Benchmark for Ba2NdPaO6 (Fm-3m)

Lattice constant a
- calculated, DFT (PBEsol): 8.867 Å
- measured: 8.84 Å (X-ray powder camera)